Simulation summary

Task: estimate the anisotropic Eliashberg theory in PBEsol result for Al2Zn2La in I4/mmm.
Answer: superconducting temperature by anisotropic Eliashberg theory 0.0 K

Q: What does vdW-DF3-opt2 give for iridium trioxide (IrO3) in Cmcm?
A: The formation energy is -0.58 eV/atom.

Task: estimate the a calculation of effective masses (r2SCAN on HSE06's structure, without spin-orbit coupling) result for PbGeTeO6 in P312.
Answer: distance from the holes' edge to the other spin's 0.00 eV

Q: What does DFT (PBEsol) give for SnZr2Sb3 in P-4m2?
A: The volume is 23.4 Å³/atom.

Q: What does DFT (r2SCAN) give for Ca3YB3O9 in Cm?
A: The formation energy is -3.17 eV/atom.

Task: estimate the DFT (r2SCAN) result for Ca2SiO4 in Pna21 (remark: without LO-TO splitting).
Answer: highest zone-center phonon 972 cm-1

Q: What does DFT (r2SCAN) give for famatinite-type Cu3SbSe4?
A: The resistivity at 300 K is 74.9 μΩ cm.

Q: What does DFT (r2SCAN) give for NaZr2N3 in C2/m?
A: The volume is 12.4 Å³/atom.

Q: What does DFT (r2SCAN) give for InLu2C in P6_3/mmc?
A: The share of sunlight that a flat surface absorbs is 48 %, the plasmonic quality −ε1/ε2 at 800 nm is 0.10, the reflectance at 800 nm is 54 %, the transmittance of daylight through a film 10 nm thick is 42 %, the contrast of the reflectance between polarisations at 800 nm is 26 points and the ratio of the second-greatest to the greatest of the three principal plasma energies is 1.

Task: estimate the r2SCAN+rVV10 result for Mg2LiRbTe3 in P3m1.
Answer: formation energy -1.12 eV/atom

Task: estimate the the Bethe-Salpeter equation (on r2SCAN's bands) result for NaSb3O4Cl2 in Amm2.
Answer: total oscillator strength of the first bright exciton 0.44 per nm³, height of the lowest singlet exciton above the lowest triplet 187.6 meV, best-polarised oscillator strength of the first bright exciton 1.3 per nm³, binding energy of the lowest singlet exciton by the Bethe-Salpeter equation 0.346 eV, height of the first bright exciton above the lowest singlet 0.000 meV and separation of the lowest singlet from the first that isn't dark 0.000 meV

Task: estimate the r2SCAN+rVV10 result for rubidium trisulfide (Rb2S3) in Cmc2_1.
Answer: volume 29.4 Å³/atom
When Rb2S3 (Cmc21) is measured, the volume is 30.28 Å³/atom (diffraction).

Task: estimate the DFT (r2SCAN) result for RhMgTe in F-43m.
Answer: volume 20.0 Å³/atom

Q: What does DFT (r2SCAN) give for LuCrB4 in Cmmm?
A: The magnetic moment is 0.00 μB/atom.

Q: What does hybrid DFT (HSE06) give for ZnSr2TeO6 in Fm-3m?
A: The magnetic moment is 0.00 μB/atom.

Task: estimate the DFT (r2SCAN) result for GaZn3Li2 in P6_3/mmc.
Answer: volume 15.5 Å³/atom